crystal & space group & lab value & functional & enthalpy of formation [eV atom⁻¹] \\
\hline
YGa2 & P42/mmc & YGa2 (P6/mmm): formation enthalpy -204.3 kJ/mol, or -0.7058 eV/atom (powder, high-temperature direct synthesis calorimetry) & r2SCAN & -0.77 \\